Relaxed structures from a DFT study of Ag on Zr's site in PbZrO3 (Pbam)

They can include metastable forms and reference structures, such as a clean host or a free molecule. Learned potentials proposed many of the starting structures, and made any amorphous part.

A periodic cell (AgO96Pb32Zr31, charge -3), relaxed in r2SCAN:
160
Lattice="0 11.8259 -8.2202 0 -11.8259 -8.2202 -11.8314 0 -8.2202" pbc="T T T"
O -11.538 2.369 -22.74
O -8.971 0.056 -22.529
Pb -10.595 1.704 -20.773
O -10.518 -1.809 -20.559
O -10.193 3.976 -20.438
O -5.877 0.018 -18.869
O -11.783 -5.878 -18.741
O -8.795 -0.086 -18.578
Zr -10.286 -1.472 -18.507
Zr -7.463 1.477 -18.513
Zr -10.407 4.456 -18.477
O -9.111 -3.164 -18.32
O -6.148 -2.769 -18.314
O -11.686 -8.938 -18.229
O -5.763 2.84 -18.247
O -11.704 2.862 -18.172
O -8.754 3.013 -18.122
O -9.888 -6.839 -16.675
O -7.679 -4.712 -16.474
Pb -7.147 -1.527 -16.468
O -4.724 -1.123 -16.458
O -1.215 1.13 -16.465
Pb -10.601 1.536 -16.456
Pb -4.697 1.522 -16.473
Pb -7.641 4.388 -16.465
Pb -10.062 7.47 -16.46
Pb -10.578 -10.312 -16.437
Pb -7.723 -7.438 -16.401
Pb -10.054 -4.467 -16.409
O -10.641 -1.17 -16.437
O -7.063 1.102 -16.446
O -10.038 4.823 -16.425
O -7.677 7.048 -16.446
Ag -10.913 -7.335 -14.72
O -6.069 -2.802 -14.701
O -11.623 2.821 -14.669
O -5.693 2.8 -14.663
O -8.654 3.102 -14.678
O -2.731 3.103 -14.663
O -9.03 8.756 -14.669
O -8.523 -8.747 -14.634
O -3.115 -3.082 -14.636
O -8.988 -3.006 -14.602
Zr -4.496 -7.385 -14.41
Zr -7.32 -4.423 -14.368
Zr -10.292 -1.472 -14.385
Zr -4.403 -1.485 -14.392
Zr -1.565 1.431 -14.393
Zr -7.436 1.464 -14.404
Zr -10.399 4.448 -14.401
Zr -4.464 4.441 -14.375
Zr -7.325 7.384 -14.408
Zr -10.318 10.341 -14.383
O -5.903 -5.914 -14.317
O -5.911 5.899 -14.281
O -3.051 0.02 -14.212
O -8.913 0.06 -14.24
O -0.216 -0.285 -14.136
O -2.97 -5.917 -14.022
O -8.868 -5.743 -13.994
O -5.946 -0.028 -14.003
O -11.814 0.052 -14.014
O -8.864 5.927 -14.011
O -2.953 5.916 -13.977
Pb -7.959 -7.455 -12.684
Pb -10.24 -4.629 -12.488
Pb -4.773 -10.339 -12.394
Pb -1.798 -7.37 -12.375
Pb -10.634 1.419 -12.371
O -7.236 1.832 -12.353
O -10.145 4.036 -12.38
O -4.385 4.052 -12.355
Pb -7.677 4.461 -12.389
Pb -1.566 4.653 -12.436
O -7.489 7.795 -12.364
O -7.293 -10.071 -12.339
O -4.276 -7.73 -12.337
Pb -4.125 -4.444 -12.306
O -1.624 -4.088 -12.347
O -7.281 -4.029 -12.331
O -4.61 -1.883 -12.333
O -10.516 -1.771 -12.332
Pb -7.097 -1.471 -12.331
Pb -1.185 -1.408 -12.273
Pb -4.749 1.466 -12.34
O -1.307 1.727 -12.334
Pb -10.025 7.383 -12.313
Pb -4.149 7.403 -12.305
O -4.587 9.976 -12.335
Pb -7.059 10.333 -12.246
O -8.809 5.916 -10.82
O -5.92 -0.028 -10.686
O -11.797 0.051 -10.651
O -2.918 5.878 -10.721
O -8.904 -5.879 -10.625
O -2.926 -5.939 -10.636
O -0.068 -0.094 -10.515
O -8.852 -0.004 -10.457
O -0.04 5.918 -10.526
O -2.983 0.013 -10.429
O -5.861 5.943 -10.428
Zr -1.515 -10.352 -10.291
Zr -4.507 -7.383 -10.3
O -5.834 -5.845 -10.341
Zr -7.367 -4.476 -10.339
Zr -1.402 -4.453 -10.29
Zr -10.287 -1.471 -10.299
Zr -4.389 -1.469 -10.279
Zr -7.443 1.476 -10.297
Zr -1.51 1.485 -10.304
Zr -10.394 4.435 -10.339
Zr -4.456 4.428 -10.33
Zr -7.328 7.361 -10.301
Zr -1.452 7.425 -10.274
Zr -4.363 10.377 -10.28
O -3.152 -3.115 -10.061
O -5.695 2.788 -10.083
O -8.683 3.077 -10.062
O -2.797 -8.752 -10.023
O -8.966 -3.001 -9.963
O -0.177 -2.85 -10.037
O -2.812 3.043 -9.979
O -3.208 8.692 -10.003
O -0.177 9.01 -10.046
O -6.071 -2.84 -9.95
Pb -1.759 -7.448 -8.282
Pb -4.242 -4.413 -8.294
Pb -7.169 -1.597 -8.278
Pb -1.186 -1.447 -8.316
O -7.058 1.14 -8.252
Pb -4.653 1.528 -8.281
O -4.112 -7.044 -8.233
O -1.73 -4.787 -8.217
O -10.652 -1.105 -8.239
O -4.707 -1.084 -8.234
O -1.209 1.123 -8.21
Pb -1.735 4.368 -8.249
O -4.131 4.77 -8.238
O -1.798 7.022 -8.238
Pb -4.193 7.413 -8.185
Pb -1.178 10.339 -8.125
O -6.08 -2.836 -6.49
O -0.078 8.848 -6.521
O -3.215 -3.093 -6.434
O -2.729 3.125 -6.408
O -0.229 -2.733 -6.347
O -5.635 2.738 -6.344
Zr -1.503 -4.332 -6.185
Zr -4.403 -1.455 -6.188
Zr -7.428 1.401 -6.211
Zr -1.528 1.47 -6.17
Zr -1.417 7.365 -6.171
O -2.969 0.017 -5.994
O -0.04 5.848 -5.991
O -5.917 -0.035 -5.765
O -0.131 -5.637 -5.527
O -1.778 -3.929 -4.074
Pb -1.171 -1.432 -4.122
O -1.319 1.863 -4.12
O -2.918 -0.025 -2.246

A periodic cell (AgO96Pb32Zr31, charge -1), relaxed in r2SCAN:
160
Lattice="0 11.8259 -8.2202 0 -11.8259 -8.2202 -11.8314 0 -8.2202" pbc="T T T"
O -8.909 0.007 -22.433
Pb -10.674 1.525 -20.676
O -10.306 4.064 -20.58
O -10.512 -1.863 -20.544
O -5.917 -0.025 -18.835
O -8.828 -0.063 -18.625
Zr -10.415 -7.405 -18.497
Zr -10.294 -1.475 -18.488
Zr -7.453 1.456 -18.506
Zr -10.397 4.43 -18.502
O -6.138 -2.829 -18.251
O -8.747 3.045 -18.253
O -11.668 -9.011 -18.23
O -9.106 -3.145 -18.237
O -11.689 2.835 -18.223
O -5.758 2.824 -18.202
Pb -7.147 -1.524 -16.45
Pb -10.624 1.523 -16.456
Pb -7.663 4.386 -16.456
Pb -10.086 7.436 -16.465
Pb -10.612 -10.25 -16.432
Pb -7.661 -7.445 -16.431
O -10.089 -7.127 -16.407
O -7.731 -4.811 -16.432
Pb -10.094 -4.463 -16.396
O -4.763 -1.152 -16.421
O -10.661 -1.15 -16.431
O -7.108 1.114 -16.434
O -1.176 1.164 -16.417
Pb -4.72 1.521 -16.448
O -10.106 4.746 -16.444
O -7.716 7.013 -16.43
O -6.083 -2.899 -14.658
O -11.554 -9.074 -14.596
O -8.313 -8.708 -14.561
O -9.053 -3.095 -14.647
O -3.138 -3.082 -14.644
O -11.618 2.783 -14.624
O -5.708 2.77 -14.645
O -8.669 3.106 -14.605
O -2.742 3.116 -14.597
O -9.076 8.716 -14.63
Ag -10.376 -7.423 -14.391
Zr -4.492 -7.396 -14.399
Zr -7.358 -4.44 -14.372
Zr -10.305 -1.486 -14.364
Zr -4.393 -1.483 -14.373
Zr -7.461 1.449 -14.385
Zr -1.567 1.454 -14.374
Zr -10.427 4.44 -14.378
Zr -4.495 4.433 -14.356
Zr -7.359 7.361 -14.386
Zr -10.303 10.342 -14.383
O -6.071 -6.074 -14.267
O -5.988 5.843 -14.266
O -8.901 0.007 -14.219
O -2.993 0.019 -14.229
O -9.041 -5.894 -14.034
O -3.024 -5.894 -13.993
O -5.952 -0.046 -13.991
O -0.026 -0.024 -14.015
O -8.917 5.904 -13.994
O -3.027 5.93 -13.955
Pb -7.729 -7.497 -12.575
Pb -1.553 4.606 -12.473
Pb -4.735 -10.324 -12.389
Pb -10.291 -4.647 -12.423
Pb -7.702 4.431 -12.357
O -7.195 -10.015 -12.317
O -4.32 -7.76 -12.319
Pb -1.809 -7.399 -12.35
Pb -4.125 -4.454 -12.275
O -7.486 -4.156 -12.35
O -1.652 -4.093 -12.318
O -4.589 -1.87 -12.328
O -10.535 -1.828 -12.321
Pb -7.085 -1.485 -12.272
Pb -1.143 -1.466 -12.288
Pb -10.672 1.444 -12.34
Pb -4.772 1.483 -12.348
O -7.228 1.842 -12.331
O -1.296 1.807 -12.336
O -4.47 4.049 -12.329
O -10.252 4.06 -12.318
Pb -10.041 7.376 -12.301
Pb -4.164 7.371 -12.29
O -7.575 7.706 -12.316
O -4.567 9.959 -12.306
Pb -7.067 10.325 -12.262
O -5.91 -0.022 -10.682
O -2.961 5.888 -10.671
O -8.952 -5.894 -10.596
O -2.97 -5.927 -10.644
O -11.818 0.012 -10.62
O -0.001 -0.025 -10.62
O -8.891 5.876 -10.616
O -8.834 -0.05 -10.453
O -0.04 5.906 -10.531
O -0.014 -5.933 -10.406
O -2.938 -0.039 -10.423
O -5.915 5.908 -10.393
Zr -1.533 -10.364 -10.264
Zr -4.511 -7.388 -10.265
O -5.906 -5.902 -10.346
Zr -7.397 -4.494 -10.323
Zr -1.429 -4.464 -10.26
Zr -10.29 -1.485 -10.282
Zr -4.38 -1.479 -10.273
Zr -7.447 1.459 -10.269
Zr -1.526 1.475 -10.302
Zr -4.477 4.424 -10.311
Zr -7.353 7.349 -10.259
Zr -1.467 7.385 -10.264
Zr -4.383 10.363 -10.259
O -6.135 -2.834 -10.051
O -2.775 -8.739 -10.023
O -9.025 -3.059 -9.951
O -3.178 -3.135 -10.033
O -0.215 -2.826 -10.037
O -5.745 2.8 -10.006
O -8.725 3.036 -10.04
O -2.836 3.019 -9.977
O -0.206 8.998 -10.022
O -3.189 8.709 -9.95
Pb -7.156 -1.605 -8.266
Pb -4.635 1.518 -8.277
Pb -1.737 -7.446 -8.234
O -4.124 -7.067 -8.21
O -1.784 -4.808 -8.202
Pb -4.228 -4.415 -8.241
Pb -1.21 -1.491 -8.246
O -10.655 -1.152 -8.213
O -4.749 -1.159 -8.224
O -7.066 1.08 -8.229
O -1.187 1.124 -8.218
Pb -1.743 4.365 -8.249
O -4.145 4.746 -8.21
O -1.788 7.016 -8.212
Pb -4.196 7.431 -8.196
Pb -1.203 10.296 -8.208
O -3.218 -3.098 -6.435
O -6.113 -2.862 -6.407
O -0.219 -2.787 -6.383
O -2.7 3.135 -6.372
O -0.19 8.977 -6.408
O -5.542 2.664 -6.346
Zr -1.508 -4.369 -6.157
Zr -4.401 -1.474 -6.161
Zr -7.388 1.36 -6.19
Zr -1.526 1.455 -6.164
Zr -1.443 7.372 -6.154
O -2.982 0.012 -6.023
O -0.06 5.863 -5.993
O -0.001 0.005 -5.788
O -5.918 -0.075 -5.713
O -0.188 -5.734 -5.595
O -1.775 -3.956 -4.06
Pb -1.174 -1.449 -4.079
O -1.329 1.822 -4.099
O -2.925 -0.043 -2.161

A periodic cell (AgO96Pb32Zr31, charge +1), relaxed in r2SCAN with forces of up to 0.10 eV/Å left:
160
Lattice="0 11.8259 -8.2202 0 -11.8259 -8.2202 -11.8314 0 -8.2202" pbc="T T T"
O -8.883 0.027 -22.454
O -11.824 0.03 -22.245
O -10.504 -1.851 -20.561
Pb -10.661 1.517 -20.615
O -10.275 4.048 -20.613
O -11.826 -0.005 -18.879
O -5.912 0.005 -18.886
O -11.83 -5.921 -18.651
O -11.822 5.918 -18.667
O -8.844 -0.02 -18.643
Zr -10.413 -7.393 -18.524
Zr -10.288 -1.463 -18.505
Zr -7.448 1.468 -18.515
Zr -10.406 4.455 -18.489
O -11.634 -9.011 -18.253
O -9.068 -3.106 -18.256
O -6.118 -2.806 -18.265
O -11.635 2.821 -18.267
O -5.714 2.813 -18.262
O -8.683 3.114 -18.318
Pb -7.637 -7.401 -16.465
Pb -7.136 -1.494 -16.468
O -7.097 1.15 -16.452
Pb -4.7 1.536 -16.46
O -10.074 4.756 -16.462
O -7.694 7.032 -16.453
Pb -10.578 -10.256 -16.442
O -10.066 -7.035 -16.391
O -7.695 -4.8 -16.44
Pb -10.096 -4.406 -16.435
O -10.648 -1.132 -16.447
O -4.742 -1.138 -16.445
Pb -10.622 1.521 -16.449
Pb -7.647 4.389 -16.448
Pb -10.085 7.461 -16.439
O -11.547 -8.98 -14.677
O -9.044 -3.095 -14.662
O -8.699 -8.656 -14.586
O -3.144 -3.084 -14.642
O -6.097 -2.83 -14.642
O -11.633 2.809 -14.626
O -5.709 2.811 -14.643
O -8.673 3.109 -14.624
O -2.727 3.119 -14.609
O -9.052 8.742 -14.637
Ag -10.308 -7.391 -14.388
Zr -4.503 -7.369 -14.393
Zr -7.322 -4.405 -14.41
Zr -10.282 -1.477 -14.389
Zr -4.374 -1.465 -14.39
Zr -7.447 1.471 -14.389
Zr -1.556 1.451 -14.384
Zr -10.408 4.446 -14.389
Zr -4.478 4.442 -14.391
Zr -7.334 7.372 -14.393
Zr -10.289 10.367 -14.395
O -5.959 -5.932 -14.247
O -8.87 0.002 -14.236
O -2.969 0.029 -14.235
O -11.829 5.914 -14.242
O -5.916 5.901 -14.245
O -8.957 -5.926 -13.977
O -2.97 -5.901 -14.016
O -5.927 -0.012 -14.004
O -8.877 5.91 -14.018
O -2.946 5.917 -14.014
O -7.589 -4.138 -12.365
Pb -10.68 1.441 -12.35
Pb -1.712 4.45 -12.396
Pb -4.739 -10.348 -12.315
O -7.229 -9.972 -12.342
O -4.291 -7.756 -12.342
Pb -7.699 -7.379 -12.34
Pb -1.81 -7.388 -12.34
Pb -10.08 -4.484 -12.323
Pb -4.109 -4.448 -12.328
O -1.627 -4.07 -12.34
O -10.505 -1.845 -12.34
O -4.582 -1.832 -12.34
Pb -1.136 -1.474 -12.316
Pb -7.067 -1.445 -12.315
Pb -4.762 1.487 -12.326
O -7.237 1.858 -12.336
O -1.301 1.857 -12.346
O -10.224 4.091 -12.326
O -4.3 4.076 -12.34
Pb -7.693 4.453 -12.34
Pb -10.028 7.389 -12.33
Pb -4.086 7.363 -12.34
O -7.554 7.726 -12.332
O -4.592 10.001 -12.344
Pb -7.06 10.338 -12.32
O -8.892 -5.921 -10.666
O -2.965 -5.901 -10.675
O -5.923 -0.003 -10.656
O -2.954 5.915 -10.66
O -8.879 5.893 -10.6
O -8.86 -0.006 -10.463
O -5.929 -5.929 -10.427
O -2.952 -0.001 -10.441
O -5.92 5.908 -10.425
Zr -1.527 -10.353 -10.279
Zr -4.479 -7.377 -10.279
Zr -7.346 -4.455 -10.294
Zr -1.416 -4.451 -10.289
Zr -10.285 -1.466 -10.289
Zr -4.369 -1.47 -10.286
Zr -7.456 1.476 -10.281
Zr -1.523 1.466 -10.291
Zr -4.476 4.45 -10.299
Zr -7.335 7.38 -10.278
Zr -1.42 7.374 -10.286
Zr -4.372 10.361 -10.283
O -2.755 -8.724 -10.053
O -6.114 -2.825 -10.061
O -3.145 8.731 -10.053
O -9.066 -3.103 -10.033
O -3.145 -3.101 -10.034
O -0.193 -2.814 -10.046
O -5.721 2.816 -10.041
O -8.693 3.103 -10.029
O -2.779 3.075 -10.016
O -0.189 9.009 -10.034
O -1.154 -10.642 -8.207
Pb -1.67 -7.452 -8.2
O -4.118 -7.057 -8.228
O -1.761 -4.796 -8.228
Pb -4.153 -4.408 -8.23
Pb -7.117 -1.543 -8.238
Pb -1.2 -1.533 -8.227
O -4.734 -1.151 -8.226
O -10.64 -1.142 -8.231
O -1.168 1.14 -8.229
O -7.119 1.162 -8.221
Pb -4.7 1.55 -8.241
Pb -1.752 4.371 -8.228
O -4.136 4.779 -8.226
O -1.775 7.054 -8.229
Pb -4.155 7.434 -8.24
Pb -1.192 10.297 -8.235
O -3.101 -3.112 -6.408
O -0.154 -2.862 -6.433
O -6.093 -2.828 -6.414
O -5.76 2.837 -6.431
O -2.778 3.088 -6.417
O -0.182 9.014 -6.425
Zr -1.387 -4.478 -6.179
Zr -4.359 -1.488 -6.175
Zr -7.416 1.433 -6.158
Zr -1.54 1.462 -6.171
Zr -1.417 7.384 -6.173
O 0 -6.03 -5.996
O -2.966 -0.003 -6.023
O -5.935 0.005 -5.801
O -0.006 -0.02 -5.796
O -1.595 -4.1 -4.128
Pb -1.146 -1.477 -4.111
O -1.324 1.832 -4.117
O -0.001 -0.007 -2.445
O -2.959 0.01 -2.199

A periodic cell (AgO96Pb32Zr31, charge -2, atomic moments summing to 1 μB), relaxed in r2SCAN:
160
Lattice="0 11.8259 -8.2202 0 -11.8259 -8.2202 -11.8314 0 -8.2202" pbc="T T T"
O -8.927 0.03 -22.477
Pb -10.663 1.611 -20.747
O -10.508 -1.838 -20.549
O -10.205 4.006 -20.485
O -5.903 -0.005 -18.855
O -11.818 -5.902 -18.689
O -8.818 -0.065 -18.602
Zr -10.414 -7.396 -18.526
Zr -10.292 -1.468 -18.498
Zr -7.46 1.469 -18.503
Zr -10.406 4.441 -18.483
O -9.107 -3.148 -18.266
O -6.14 -2.807 -18.27
O -11.674 -8.981 -18.22
O -11.695 2.849 -18.192
O -5.745 2.823 -18.235
O -8.738 3.042 -18.181
O -10 -7.006 -16.544
O -7.713 -4.778 -16.451
Pb -10.616 1.521 -16.453
Pb -4.709 1.514 -16.457
Pb -7.655 4.387 -16.451
Pb -10.07 7.451 -16.466
Pb -10.618 -10.274 -16.422
Pb -7.697 -7.442 -16.425
Pb -10.071 -4.471 -16.407
Pb -7.15 -1.534 -16.449
O -10.658 -1.152 -16.434
O -4.745 -1.131 -16.439
O -7.084 1.115 -16.438
O -1.195 1.132 -16.443
O -10.061 4.795 -16.428
O -7.701 7.034 -16.434
O -6.077 -2.856 -14.692
O -11.591 -9.212 -14.564
O -8.402 -8.719 -14.588
O -3.136 -3.089 -14.641
O -9.022 -3.049 -14.642
O -11.623 2.807 -14.649
O -5.703 2.788 -14.648
O -8.662 3.102 -14.64
O -2.75 3.108 -14.635
O -9.058 8.736 -14.647
Ag -10.463 -7.378 -14.445
Zr -4.495 -7.391 -14.403
Zr -7.343 -4.44 -14.363
Zr -10.297 -1.481 -14.376
Zr -4.399 -1.483 -14.381
Zr -7.448 1.455 -14.392
Zr -1.568 1.453 -14.388
Zr -10.413 4.447 -14.386
Zr -4.486 4.437 -14.364
Zr -7.346 7.373 -14.392
Zr -10.308 10.349 -14.383
O -5.977 -5.985 -14.294
O -5.942 5.881 -14.27
O -8.912 0.039 -14.228
O -3.011 0.009 -14.23
O -2.991 -5.906 -14.01
O -8.941 -5.808 -14.001
O -0.083 -0.101 -14.045
O -11.824 0.03 -14.006
O -5.95 -0.041 -14
O -8.889 5.915 -13.993
O -2.987 5.923 -13.963
Pb -7.838 -7.488 -12.576
Pb -4.758 -10.33 -12.373
Pb -1.806 -7.38 -12.36
Pb -10.274 -4.636 -12.442
Pb -10.65 1.43 -12.356
O -10.197 4.04 -12.353
Pb -7.705 4.437 -12.356
Pb -1.588 4.624 -12.447
O -7.245 -10.032 -12.323
O -4.284 -7.742 -12.326
Pb -4.125 -4.45 -12.291
O -7.381 -4.081 -12.337
O -1.643 -4.089 -12.332
O -4.605 -1.877 -12.331
O -10.524 -1.805 -12.327
Pb -7.089 -1.477 -12.301
Pb -1.15 -1.424 -12.292
Pb -4.761 1.482 -12.335
O -7.229 1.831 -12.343
O -1.31 1.784 -12.335
O -4.401 4.05 -12.341
Pb -10.032 7.379 -12.304
Pb -4.157 7.384 -12.306
O -7.534 7.754 -12.335
O -4.579 9.962 -12.318
Pb -7.068 10.335 -12.257
O -5.92 -0.028 -10.683
O -8.861 5.9 -10.713
O -2.934 5.882 -10.702
O -8.929 -5.877 -10.609
O -2.948 -5.929 -10.638
O -0.032 -0.052 -10.58
O -11.814 0.026 -10.638
O -8.852 -0.02 -10.455
O -0.035 5.913 -10.526
O -2.963 -0.008 -10.425
O -5.894 5.92 -10.414
Zr -1.527 -10.362 -10.281
Zr -4.506 -7.384 -10.278
O -5.872 -5.876 -10.34
Zr -7.38 -4.484 -10.329
Zr -1.417 -4.452 -10.275
Zr -10.291 -1.476 -10.288
Zr -4.386 -1.472 -10.275
Zr -7.447 1.464 -10.282
Zr -1.517 1.479 -10.303
Zr -4.467 4.428 -10.317
Zr -7.343 7.354 -10.278
Zr -1.46 7.405 -10.268
Zr -4.379 10.366 -10.269
O -5.711 2.789 -10.057
O -8.693 3.065 -10.072
O -2.773 -8.737 -10.01
O -3.167 -3.121 -10.047
O -8.995 -3.025 -9.955
O -6.104 -2.834 -9.995
O -0.197 -2.833 -10.038
O -2.818 3.037 -9.976
O -3.191 8.707 -9.969
O -0.193 9.005 -10.029
Pb -4.232 -4.412 -8.265
Pb -7.162 -1.602 -8.272
Pb -1.199 -1.474 -8.273
Pb -4.641 1.526 -8.275
Pb -1.749 -7.449 -8.244
O -4.113 -7.052 -8.217
O -1.76 -4.792 -8.211
O -10.658 -1.126 -8.223
O -4.729 -1.12 -8.227
O -7.059 1.117 -8.241
O -1.197 1.117 -8.215
Pb -1.74 4.367 -8.246
O -4.138 4.757 -8.226
O -1.787 7.025 -8.223
Pb -4.198 7.423 -8.182
Pb -1.198 10.313 -8.185
O -3.219 -3.099 -6.431
O -6.103 -2.844 -6.443
O -0.228 -2.755 -6.363
O -2.712 3.131 -6.395
O -0.156 8.946 -6.445
O -5.585 2.703 -6.348
Zr -1.497 -4.359 -6.168
Zr -4.402 -1.465 -6.172
Zr -7.402 1.385 -6.197
Zr -1.528 1.464 -6.166
Zr -1.43 7.373 -6.161
O -2.971 0.01 -6.008
O -0.039 5.872 -5.992
O -5.914 -0.051 -5.73
O -0.153 -5.698 -5.581
O -1.77 -3.949 -4.068
Pb -1.172 -1.445 -4.109
O -1.33 1.844 -4.108
O -2.936 -0.024 -2.205

A periodic cell (AgO96Pb32Zr31, atomic moments summing to 1 μB), relaxed in r2SCAN:
160
Lattice="0 11.8259 -8.2202 0 -11.8259 -8.2202 -11.8314 0 -8.2202" pbc="T T T"
O -8.886 -0.003 -22.447
Pb -10.671 1.528 -20.638
O -10.281 4.044 -20.575
O -10.517 -1.858 -20.549
O -5.914 -0.005 -18.864
O -8.839 -0.048 -18.623
Zr -10.416 -7.398 -18.505
Zr -10.299 -1.473 -18.49
Zr -7.459 1.457 -18.504
Zr -10.418 4.441 -18.484
O -6.134 -2.815 -18.256
O -8.71 3.081 -18.281
O -11.649 -9.017 -18.239
O -9.096 -3.131 -18.246
O -11.663 2.82 -18.238
O -5.732 2.807 -18.241
Pb -4.716 1.52 -16.453
Pb -10.591 -10.242 -16.422
Pb -7.669 -7.44 -16.425
O -10.086 -7.076 -16.403
O -7.716 -4.805 -16.43
Pb -10.108 -4.439 -16.402
Pb -7.147 -1.517 -16.448
O -10.661 -1.138 -16.436
O -4.759 -1.142 -16.431
O -7.101 1.132 -16.439
O -1.175 1.181 -16.418
Pb -10.627 1.516 -16.444
Pb -7.664 4.381 -16.444
O -10.082 4.755 -16.444
O -7.713 7.028 -16.442
Pb -10.104 7.447 -16.441
O -9.055 -3.095 -14.652
O -11.548 -9.027 -14.619
O -8.552 -8.716 -14.582
O -3.144 -3.079 -14.642
O -6.094 -2.867 -14.64
O -11.634 2.793 -14.62
O -5.708 2.782 -14.632
O -8.674 3.106 -14.612
O -2.71 3.149 -14.564
O -9.073 8.723 -14.626
Ag -10.347 -7.402 -14.374
Zr -4.511 -7.385 -14.388
Zr -7.343 -4.425 -14.39
Zr -10.302 -1.485 -14.375
Zr -4.389 -1.472 -14.375
Zr -1.562 1.449 -14.377
Zr -7.46 1.456 -14.378
Zr -10.423 4.439 -14.374
Zr -4.504 4.438 -14.376
Zr -7.357 7.369 -14.385
Zr -10.301 10.353 -14.384
O -6.012 -5.99 -14.24
O -8.894 0.003 -14.226
O -2.992 0.034 -14.229
O -5.973 5.863 -14.24
O -9.007 -5.913 -14.001
O -3.002 -5.899 -14.005
O -5.949 -0.031 -13.996
O -0.013 0.004 -14.018
O -8.901 5.904 -13.997
O -3.026 5.941 -13.98
Pb -1.667 4.496 -12.483
Pb -7.748 -7.441 -12.425
O -7.6 -4.146 -12.351
Pb -4.747 -10.356 -12.32
O -7.222 -9.999 -12.326
O -4.306 -7.761 -12.329
Pb -1.823 -7.402 -12.332
Pb -10.118 -4.523 -12.325
Pb -4.121 -4.453 -12.306
O -1.646 -4.082 -12.326
O -10.523 -1.85 -12.327
O -4.589 -1.848 -12.331
Pb -7.083 -1.463 -12.284
Pb -1.147 -1.471 -12.295
Pb -10.683 1.447 -12.338
Pb -4.775 1.487 -12.327
O -7.242 1.844 -12.328
O -1.299 1.841 -12.334
O -10.24 4.071 -12.318
O -4.37 4.064 -12.331
Pb -7.699 4.45 -12.347
Pb -4.138 7.35 -12.303
Pb -10.043 7.382 -12.308
O -7.57 7.719 -12.321
O -4.582 9.981 -12.321
Pb -7.066 10.324 -12.295
O -2.979 -5.913 -10.666
O -5.924 -0.014 -10.666
O -8.913 -5.923 -10.646
O -0.006 -0.019 -10.637
O -8.885 5.883 -10.616
O -2.973 5.91 -10.65
O -8.851 -0.036 -10.455
O -0.005 5.916 -10.453
O -5.922 -5.92 -10.398
O -0.015 -5.93 -10.411
O -2.953 -0.018 -10.431
O -5.922 5.907 -10.419
Zr -1.537 -10.353 -10.263
Zr -4.496 -7.388 -10.265
Zr -7.367 -4.477 -10.293
Zr -1.432 -4.459 -10.273
Zr -10.297 -1.476 -10.276
Zr -4.379 -1.472 -10.279
Zr -7.459 1.466 -10.27
Zr -1.53 1.468 -10.288
Zr -4.481 4.435 -10.298
Zr -7.35 7.363 -10.262
Zr -1.444 7.367 -10.275
Zr -4.38 10.356 -10.267
O -2.765 -8.727 -10.052
O -6.139 -2.828 -10.071
O -9.079 -3.108 -10.017
O -3.171 -3.118 -10.033
O -0.213 -2.824 -10.036
O -5.736 2.803 -10.025
O -2.814 3.043 -9.983
O -8.715 3.063 -10.015
O -3.164 8.724 -10.003
O -0.21 9.004 -10.024
Pb -1.689 -7.425 -8.199
O -4.125 -7.074 -8.213
O -1.802 -4.81 -8.221
Pb -4.189 -4.405 -8.224
Pb -7.135 -1.562 -8.241
Pb -1.214 -1.516 -8.228
O -10.649 -1.154 -8.218
O -4.754 -1.166 -8.224
O -7.094 1.104 -8.223
O -1.179 1.128 -8.217
Pb -4.676 1.536 -8.25
Pb -1.762 4.361 -8.227
O -4.148 4.767 -8.213
O -1.788 7.036 -8.216
Pb -4.174 7.427 -8.215
Pb -1.205 10.287 -8.221
O -3.153 -3.096 -6.435
O -6.11 -2.846 -6.4
O -0.183 -2.84 -6.419
O -5.687 2.768 -6.409
O -2.76 3.099 -6.395
O -0.194 8.994 -6.416
Zr -1.451 -4.43 -6.161
Zr -4.384 -1.481 -6.161
Zr -7.412 1.404 -6.167
Zr -1.542 1.456 -6.162
Zr -1.436 7.374 -6.159
O -2.974 -0.003 -6.02
O -0.027 5.892 -6.011
O -0.17 -5.967 -5.919
O -5.923 -0.034 -5.761
O -0.012 -0.016 -5.782
O -1.667 -4.056 -4.099
Pb -1.167 -1.464 -4.083
O -1.331 1.825 -4.105
O -0.003 -0.005 -2.428
O -2.956 -0.007 -2.181
